Simulation summary

PBE+D3 gives Cs$_2$NaAuCl$_6$ (cesium sodium gold chloride) (#139) (P = 6 GPa) a mean electron mass of 0.72 m_e. r2SCAN predicts that CdHgZnSe$_3$ (cadmium mercury zinc selenide) (#156) has a volume of 27.0 Å³/atom. r2SCAN+rVV10 predicts that the Pd-Pt-Ni compound PdPtNi$_2$ (#10) has a density of states within about 0.2 eV of the Fermi level of 0.630 states/eV per atom, a mean Fermi velocity of 4.549 10⁵ m/s, a spin polarisation near the Fermi level of -46.99 % and a largest spin moment on one atom of 1.025 μB. PBEsol predicts that NaMo$_6$Se$_8$ (sodium molybdenum selenide) (#148) ((10$\bar{1}$0) in-plane biaxial strain of +3%) has a volume of 20.8 Å³/atom. When unstrained NaMo6Se8 (R-3) is measured, the volume is 20.66 Å³/atom (300 K, diffraction). PBE predicts that Pb2TiSnO6 (Pmm2) (on the lattice of Pb2ZrSnO6) has a calculated smallest direct gap of 1.879 eV. PBE predicts that AgCu$_7$O$_4$ (silver copper oxide) (#10) has a hole mass (harmonic mean over directions) of 0.561 m_e. revTPSS gives VHfS2Se2 (P-3m1) a density of states within about 0.2 eV of the Fermi level of 0.386 states/eV per atom, a spin polarisation near the Fermi level of 69.97 % and a largest spin moment on one atom of 1.224 μB. PBE gives Co$_2$IrSi$_6$ (cobalt iridium silicide) (#139) an energy of formation of -0.47 eV/atom. SevenNet-l3i5 (machine-learned potential) gives HfTaNbN$_3$ (hafnium tantalum niobium nitride) (#107) (remark: doubtful: it relaxed to a cell whose proportions differ from the given one's by over 8%) an elastic constant C44 of 76.13 GPa, a Poisson's ratio (Hill average) of 0.289, a longitudinal speed of sound in a polycrystal of 5.354 km/s, a transverse speed of sound in a polycrystal of 2.917 km/s and an elastic Debye temperature of 427.9 K. PBE gives Rb$_7$CrP$_4$ (rubidium chromium phosphide) (#31) a volume of 35.3 Å³/atom. SevenNet-0 (machine-learned potential) gives wurtzite InAs (P63mc) (-0.5% biaxial strain in the (0001) plane) a volume of 29.5 Å³/atom. In the lab, unstrained InAs (F-43m) shows a volume of 27.79 Å³/atom (diffraction). PBEsol gives Sr$_2$HfPbO$_6$ (strontium hafnium lead oxide) (#123) (remark: doubtful) a hole mass (harmonic mean over directions) of 0.558 m_e. PBEsol gives Ba2ZrHfO6 (P4/mmm) (remark: without LO-TO splitting) a top optical phonon of 734 cm-1. PBE gives lanthanum scandium oxide (#156) (at the lattice parameters of LaLuO$_3$) a mean distance to the nearest neighbour of 2.204 Å and a mean distance from the Sc site to its 4 nearest neighbours of 2.128 Å. PBEsol predicts that LuScO3 (P3m1) (on the lattice of GdScO3) has a mean distance to the nearest neighbour of 2.175 Å and a mean distance from the Lu site to its 7 nearest neighbours of 2.324 Å. MACE-MPA-0 (machine-learned potential) gives 9R elemental lithium an energy relative to the bcc structure of 2.77 meV/atom.